Calculated properties

PBEsol gives tetragonal V3W2C3 (space group No. 139) a bulk elastic modulus of 306 GPa.

r2SCAN predicts that the (111) surface of CoH (space group Fm-3m) (remark: may be polar) has a γ_surf of 1.72 J/m^2.

HSE06 gives perovskite YFO a calculated smallest direct gap of 3.63 eV and a bandgap calculated with spin–orbit coupling (SOC) of 3.63 eV. When YFeO3 (Pnma) is measured, the band gap is 2.6 eV (n-type electrode) and the band gap is 2.6 eV.

r2SCAN+rVV10 predicts that monoclinic CuAu2GeP2 (space group No. 7) has a crystal density of 9.02 g cm⁻³, an E_compound − E_competing phases of 56 meV atom⁻¹, a cohesive energy of 3.90 eV/atom and a DOS at E_F of 0.21 per eV per atom.

r2SCAN+U gives tetragonal MnAuF3 (space group No. 99) (remark: the magnetic order is undecided) a maximum local magnetic moment of 3.89 μ_B, a magnetic polarization J of 0.62 T, an absolute value of the spin polarization at E_F of 56 % and a lowest energy among non-FM spin configurations, referenced to FM of 0.0 meV per magnetic atom.

a learned potential, on a structure that the potential relaxed and DFT didn't gives FeScSe3 (space group Fddd) a MLIP-relaxed volume (no DFT relaxation) of 24.46 Å³/atom, an E_f (MLIP energy and geometry, not DFT-relaxed) of -0.985 eV/atom and an energy relative to competing phases from a machine-learning potential, on a geometry optimized with the potential but not with DFT of 182 meV atom⁻¹.

r2SCAN predicts that monoclinic sodium manganese(III) oxide (space group No. 15) has a maximum local magnetic moment of 3.23 μ_B, a magnetic polarization J of 0.00 T and a lowest energy among non-FM spin configurations, referenced to FM of -40 meV per magnetic atom. When NaMnO2 (C2/m) is measured, the ordered moment is 2.92 μB (for Mn, neutron powder diffraction).

r2SCAN gives monoclinic Ga2TiO2 (space group No. 10) (remark: the magnetic order is undecided) a maximum local magnetic moment of 0.19 μ_B, a magnetic polarization J of 0.02 T, an absolute value of the spin polarization at E_F of 48 % and a lowest energy among non-FM spin configurations, referenced to FM of 0.0 meV per magnetic atom.

HSE06 predicts that BeSi2O5 (space group Aem2) has a calculated band gap E_g of 7.84 eV.

r2SCAN predicts that Hf3TaGaSi (space group C2) has a G of 108 GPa and a Young's modulus of 263 GPa.

r2SCAN gives the (310) surface of antiperovskite tetrairon mononitride a γ_surf of 1.98 J/m^2.

r2SCAN predicts that orthorhombic YAl4N5 (space group No. 36) has a crystal density of 3.82 g cm⁻³, an E_compound − E_competing phases of 98 meV atom⁻¹ and a cohesive energy of 5.84 eV/atom.